First-principles data

## ZrIr2Cu (P4/mmm), neutral Cu-site vacancy, 32 atoms/cell
hybrid DFT (HSE06) results
density of states within about 0.4 eV of the Fermi level: 0.594 states/eV per atom

## FeB (Cmcm)
hybrid DFT (HSE06) results
density of states within about 0.4 eV of the Fermi level: 0.238 states/eV per atom
spin polarisation near the Fermi level: -22.71 %
largest spin moment on one atom: 3.002 μB
expt.: FeB (Pnma): ordered moment = 1.1 μB (for Fe, 4 K, magnetisation)

## pyrite IrO2, Br on the O site, 12.5% Br doping
DFT (LDA) results
density of states within about 0.4 eV of the Fermi level: 0.634 states/eV per atom

## MgCu2-type ZrFe2, neutral Fe-site vacancy, 24 atoms/cell
DFT (r2SCAN) results
density of states within about 0.4 eV of the Fermi level: 0.689 states/eV per atom
spin polarisation near the Fermi level: -16.15 %
net spin moment of the cell: 24.84 μB
largest spin moment on one atom: 2.458 μB

## Pt2CuAl (P4/mmm), Si on the Al site, 25% Si doping
hybrid DFT (HSE06) results
density of states within about 0.4 eV of the Fermi level: 0.176 states/eV per atom

## La5PSb4 (I4/mmm), neutral Sb-site vacancy (site 2 of 2), 30 atoms/cell
DFT-PBEsol results
density of states within about 0.4 eV of the Fermi level: 0.330 states/eV per atom

## Hf4ZrRh (P4/mmm), Y on the Hf site (12-fold site), 25% Y doping
DFT (r2SCAN) results
density of states within about 0.4 eV of the Fermi level: 1.236 states/eV per atom

## YNiIn2 (Cmcm)
hybrid DFT (HSE06) results
density of states within about 0.4 eV of the Fermi level: 0.355 states/eV per atom
shear modulus (Hill average): 44.60 GPa
Young's modulus (Hill average): 114.2 GPa
Poisson's ratio (Hill average): 0.281
longitudinal speed of sound in a polycrystal: 4.388 km/s
transverse speed of sound in a polycrystal: 2.423 km/s

## Rh2In9 (P21/c), Co on the Rh site, 1 in every 8 substituted
DFT-PBEsol results
density of states within about 0.4 eV of the Fermi level: 0.355 states/eV per atom

## Ru3CoAl4 (P4/mmm), Ga substituting for Co, 1 in 4
DFT (r2SCAN) results
density of states within about 0.4 eV of the Fermi level: 0.601 states/eV per atom

## Hf2FeIr2CoGa2 (P-4m2), neutral Fe-on-Co antisite, 32-atom cell
N12 results
remark: doubtful
density of states within about 0.4 eV of the Fermi level: 0.387 states/eV per atom
spin polarisation near the Fermi level: 16.71 %
net spin moment of the cell: 2.852 μB
largest spin moment on one atom: 0.875 μB

## 2H-NbS2, Re on the Nb site, 25% Re doping
GFN1-xTB (tight binding) results
remark: doubtful: it relaxed to a cell whose proportions differ from the given one's by over 8%
density of states within about 0.4 eV of the Fermi level: 0.904 states/eV per atom

## SrCaMg8Ge6 (I4/mmm)
revTPSS results
density of states within about 0.4 eV of the Fermi level: 0.204 states/eV per atom

## La2AsTe (R-3m)
DFT (r2SCAN) results
density of states within about 0.4 eV of the Fermi level: 0.426 states/eV per atom

## Mg3PdAl3Ge2 (P-62m), As on the Ge site, 16.7% As doping
DFT-PBEsol results
density of states within about 0.4 eV of the Fermi level: 0.211 states/eV per atom

## zeta′-Ag2Ga
hybrid DFT (HSE06) results
density of states within about 0.4 eV of the Fermi level: 0.289 states/eV per atom